DFT (PBEsol) predicts that the (010) surface of La2NiAgZn (space group P21/m) (6.7 Å film) has a computed band-gap energy of 0.00 eV.

hybrid DFT (HSE06) predicts that a (10-10) thin film of As2In2Mg (approximately 10 Å thick, indexed in the ordered unit cell, with Al on the outermost In sites) has a computed band-gap energy of 0.00 eV.

DFT (r2SCAN) gives NaMg7C12 (space group P1) (middle pair) a closest separation of the Na atom pair of 3.694 Å.

DFT (r2SCAN) predicts that Zr6C5O (space group C2/m) has a lattice constant a of 5.750 Å, a lattice parameter b of 9.957 Å and a unit-cell parameter c of 5.748 Å.

hybrid DFT (HSE06) predicts that Al4O10SiZr (space group Amm2, orthorhombic) (remark: doubtful: the cell and its end members may not have kept one structure) has a mixing enthalpy with respect to Cmcm Al2SiO5 and Cmcm Al2ZrO5 of 23.44 meV/atom.

DFT (r2SCAN) predicts that B6CaW2 (space group Immm, orthorhombic) has a lattice constant a of 3.092 Å, a lattice parameter b of 7.106 Å and a unit-cell parameter c of 8.512 Å.

HSE12 predicts that the (110) surface of RbSnCl2I (space group P21/m) (9.2 Å film) has a computed band-gap energy of 4.28 eV.

HSE06+D3(BJ) gives a selenium atom occupying a tellurium lattice site (site 3 of 3) in Pt3S5SnTe3 (space group P1, triclinic) (site fraction 1/6) (remark: doubtful: it includes the strain energy of another functional's geometry) an energy of substitution of -0.17 eV.

PET-MAD-S 1.6 (machine-learned potential) predicts that lithium hexafluoroplumbate (space group P-31m, trigonal) has a compression modulus of 61 GPa.

DFT (r2SCAN) gives Cu4Sc3Y (space group P4/mmm, tetragonal) a lattice constant a of 4.658 Å and a unit-cell parameter c of 6.603 Å.

DFT (PBEsol) predicts that Cu3PdSr4 (space group Pm, monoclinic) has a cell volume per atom of 30.3 Å³/atom.

DFT (r2SCAN) predicts that Mg6MnSc11Si12 (space group Amm2, orthorhombic) has a density of electronic states g(E) within roughly 0.4 eV on either side of the Fermi level of 0.380 states/eV per atom, a spin polarization P close to the Fermi level of 7.42 % and a largest local spin magnetic moment μ_spin of 4.065 μB.

DFT (PBEsol) gives V9W(0 1 0) (space group P21/m, monoclinic) (thickness t = 4.2 Å) a surface formation energy of 2.82 J m⁻².

When MgSiO3 (Pbca) is measured, the volume is 10.39 Å³/atom (diffraction). rigid-ion Morse (force field) predicts that magnesium metasilicate (space group Cm, monoclinic) has a cell volume per atom of 10.1 Å³/atom.

hybrid DFT (HSE06) gives a (110) thin film of Al4CoRh5 (thickness of about 8 Å, with substitution of the outermost Al by Ga) a work function φ of 4.63 eV.

GAM predicts that Br2Ca3O4Si (space group P-1, triclinic) has a mean clamped-ion dielectric constant of 3.251 and a static refractive index n(0) averaged over directions of 1.803.